{"formula": "TiHfTaGe6", "sg": "P2", "case": "at 1.5 GPa", "xc": "DFT (r2SCAN)", "lattice constant a [Å]": 4.960, "lattice constant b [Å]": 6.832, "lattice constant c [Å]": 4.970, "density [g/cm³]": 9.574, "mean distance to the nearest neighbour [Å]": 2.667, "shortest distance from Ta to its first shell of neighbours [Å]": 2.686}
{"formula": "SrCa3Zn2", "sg": "P4mm", "xc": "DFT-PBEsol", "lattice constant a [Å]": 3.719, "lattice constant c [Å]": 13.22, "density [g/cm³]": 3.076, "mean distance to the nearest neighbour [Å]": 3.158}
{"formula": "CsNbCl6 (cesium hexachloroniobate(V))", "sg": "R-3", "case": "at 4 GPa", "xc": "hybrid DFT (HSE06)", "lattice constant a [Å]": 9.073, "lattice constant c [Å]": 8.508, "density [g/cm³]": 3.601, "mean distance to the nearest neighbour [Å]": 2.478, "shortest distance from Nb to its first shell of neighbours [Å]": 2.337, "longest distance from Nb to its first shell of neighbours [Å]": 2.337}
{"formula": "wurtzite zinc telluride", "sg": "P63mc", "case": "+3% biaxial strain in the (11-20) plane", "xc": "hybrid DFT (HSE06)", "lattice constant a [Å]": 4.414, "lattice constant c [Å]": 7.346, "density [g/cm³]": 5.301, "mean distance to the nearest neighbour [Å]": 2.681, "shortest distance from Zn to its first shell of neighbours [Å]": 2.681, "longest distance from Zn to its first shell of neighbours [Å]": 2.726, "observed": "unstrained ZnTe (wurtzite, P63mc): a = 4.31, c = 7.09 Å (298 K); unstrained ZnTe (zincblende, F-43m): density 5.7 g/cm³"}
{"formula": "ordered Al1.5Ga0.5O3", "sg": "Pc", "case": "-2% uniaxial strain along [010]", "xc": "DFT (r2SCAN)", "lattice constant a [Å]": 4.855, "lattice constant b [Å]": 4.878, "lattice constant c [Å]": 8.636, "density [g/cm³]": 4.831, "mean distance to the nearest neighbour [Å]": 1.863, "shortest distance from O to its first shell of neighbours [Å]": 1.830}
{"formula": "W2Nb", "sg": "Cmcm", "xc": "DFT (r2SCAN)", "lattice constant a [Å]": 3.201, "lattice constant b [Å]": 13.64, "lattice constant c [Å]": 4.534, "density [g/cm³]": 15.45, "mean distance to the nearest neighbour [Å]": 2.738, "shortest distance from Nb to its first shell of neighbours [Å]": 2.775}
{"formula": "marcasite FeS2", "sg": "Pnnm", "case": "at 4 GPa", "xc": "DFT (r2SCAN)", "lattice constant a [Å]": 4.392, "lattice constant b [Å]": 5.360, "lattice constant c [Å]": 3.352, "density [g/cm³]": 5.049, "mean distance to the nearest neighbour [Å]": 2.196, "shortest distance from S to its first shell of neighbours [Å]": 2.189, "observed": "FeS2 (marcasite, Pnnm): a = 4.447, b = 5.429, c = 3.385 Å (single crystal, 160 K, Pnnm setting, single-crystal X-ray diffraction, on the paper's own axes); FeS2 (marcasite, Pnnm) at ambient pressure: density 4.89 g/cm³ (from specific gravity)"}
{"formula": "Cd3Sn2S3Se2", "sg": "R3m", "case": "at 2 GPa", "xc": "DFT-PBEsol", "lattice constant a [Å]": 3.958, "lattice constant c [Å]": 47.98, "density [g/cm³]": 6.343, "mean distance to the nearest neighbour [Å]": 2.747, "mean distance from the Cd site to its 6 nearest neighbours [Å]": 2.738}
{"formula": "anti-CdI2-type dititanium oxide", "sg": "P-3m1", "xc": "DFT (r2SCAN)", "lattice constant a [Å]": 2.953, "lattice constant c [Å]": 4.809, "density [g/cm³]": 5.109, "mean distance to the nearest neighbour [Å]": 2.139, "observed": "a = 2.96 Å (anti-CdI2 type, 298 K), density 5 g/cm³ (hexagonal, X-ray density)"}
{"formula": "SnSi3", "sg": "R-3m", "case": "-3% biaxial strain in the (0001) plane", "xc": "DFT (r2SCAN)", "lattice constant a [Å]": 3.925, "lattice constant c [Å]": 40.39, "density [g/cm³]": 3.753, "mean distance to the nearest neighbour [Å]": 2.390, "shortest distance from Si to its first shell of neighbours [Å]": 2.339, "longest distance from Si to its first shell of neighbours [Å]": 2.596}
{"formula": "SbOF (antimony(III) oxyfluoride)", "sg": "P21", "xc": "rVV10", "remark": "doubtful", "lattice constant a [Å]": 3.762, "lattice constant b [Å]": 4.192}
{"formula": "ZrTaAlC", "sg": "P63mc", "xc": "DFT (r2SCAN)", "lattice constant a [Å]": 3.178, "lattice constant c [Å]": 14.30, "density [g/cm³]": 8.258, "mean distance to the nearest neighbour [Å]": 2.383, "shortest distance from Al to another atom [Å]": 2.882}
{"formula": "Ni5SbTe2", "sg": "I4/mmm", "case": "at 4 GPa", "xc": "r2SCAN+rVV10", "lattice constant a [Å]": 3.710, "lattice constant c [Å]": 18.45, "density [g/cm³]": 8.770, "mean distance to the nearest neighbour [Å]": 2.493, "shortest distance from Sb to its first shell of neighbours [Å]": 2.557, "longest distance from Sb to its first shell of neighbours [Å]": 2.623}
{"formula": "Ti4ZnInN2", "sg": "P-6m2", "xc": "DFT (r2SCAN)", "lattice constant a [Å]": 3.043, "lattice constant c [Å]": 13.61, "density [g/cm³]": 6.077, "mean distance to the nearest neighbour [Å]": 2.282}
{"formula": "ordered Sn0.5Ge0.5O2", "sg": "I-4m2", "xc": "DFT (r2SCAN)", "lattice constant a [Å]": 3.863, "lattice constant c [Å]": 9.685, "density [g/cm³]": 5.866, "mean distance to the nearest neighbour [Å]": 1.920, "shortest distance from O to its first shell of neighbours [Å]": 1.864, "longest distance from O to its first shell of neighbours [Å]": 2.090}
{"formula": "ordered In0.6Al0.4As0.2Sb0.8", "sg": "R3m", "xc": "DFT (r2SCAN)", "lattice constant a [Å]": 4.467, "lattice constant c [Å]": 54.65, "density [g/cm³]": 5.067, "mean distance to the nearest neighbour [Å]": 2.682, "shortest distance from In to its first shell of neighbours [Å]": 2.704, "longest distance from In to its first shell of neighbours [Å]": 2.833}
{"formula": "spinel magnesium orthosilicate", "case": "-1.5% uniaxial strain along [111]", "xc": "DFT (r2SCAN)", "lattice constant a [Å]": 8.029, "density [g/cm³]": 3.611, "mean distance to the nearest neighbour [Å]": 1.771, "shortest distance from Si to its first shell of neighbours [Å]": 1.659, "longest distance from Si to its first shell of neighbours [Å]": 1.663, "mean transverse strain [%]": 0.325, "observed": "unstrained Mg2SiO4 (ringwoodite, Fd-3m): a = 8.071 Å; unstrained Mg2SiO4 (γ, ringwoodite, spinel, Fd-3m): density 3.559 g/cm³ (298 K)"}
{"formula": "LaAgOSe", "sg": "P4/nmm", "case": "+1% uniaxial strain along [001]", "xc": "DFT (r2SCAN)", "lattice constant a [Å]": 4.118, "lattice constant c [Å]": 9.515, "density [g/cm³]": 7.032, "mean distance to the nearest neighbour [Å]": 2.585, "shortest distance from O to its first shell of neighbours [Å]": 2.391, "longest distance from O to its first shell of neighbours [Å]": 2.391, "observed": "unstrained LaAgOSe (P4/nmm): a = 4.125, c = 9.3 Å"}
{"formula": "Ti3WAl2", "sg": "P4/mmm", "xc": "DFT (r2SCAN)", "lattice constant a [Å]": 3.235, "lattice constant c [Å]": 9.232, "density [g/cm³]": 6.554, "mean distance to the nearest neighbour [Å]": 2.743, "mean distance from Ti to its 8 nearest neighbours [Å]": 2.758}
{"formula": "CuZnAs", "sg": "P63mc", "case": "+0.8% biaxial strain in the (11-20) plane", "xc": "DFT (r2SCAN)", "lattice constant a [Å]": 4.163, "lattice constant c [Å]": 7.209, "density [g/cm³]": 6.304, "mean distance to the nearest neighbour [Å]": 2.422, "shortest distance from As to its first shell of neighbours [Å]": 2.412, "longest distance from As to its first shell of neighbours [Å]": 2.696}
{"formula": "In5AlAs2Sb4", "sg": "P3m1", "xc": "DFT (r2SCAN)", "lattice constant a [Å]": 4.485, "lattice constant c [Å]": 22.00, "density [g/cm³]": 5.364, "mean distance to the nearest neighbour [Å]": 2.705, "shortest distance from Al to its first shell of neighbours [Å]": 2.453, "longest distance from Al to its first shell of neighbours [Å]": 2.665}
{"formula": "ScHf2N3", "sg": "P-3m1", "xc": "DFT (r2SCAN)", "lattice constant a [Å]": 3.192, "lattice constant c [Å]": 7.822, "density [g/cm³]": 10.68, "mean distance to the nearest neighbour [Å]": 2.249}
{"formula": "MgScNO", "sg": "P4/mmm", "case": "at 5 GPa", "xc": "DFT (r2SCAN)", "lattice constant a [Å]": 3.089, "lattice constant c [Å]": 4.335, "density [g/cm³]": 3.985, "mean distance to the nearest neighbour [Å]": 2.167, "shortest distance from Mg to its first shell of neighbours [Å]": 2.167, "longest distance from Mg to its first shell of neighbours [Å]": 2.184}
{"formula": "AgAl5", "sg": "P-1", "xc": "DFT-PBEsol", "lattice constant a [Å]": 2.858, "lattice constant b [Å]": 4.875, "lattice constant c [Å]": 7.516, "density [g/cm³]": 4.134, "mean distance to the nearest neighbour [Å]": 2.813}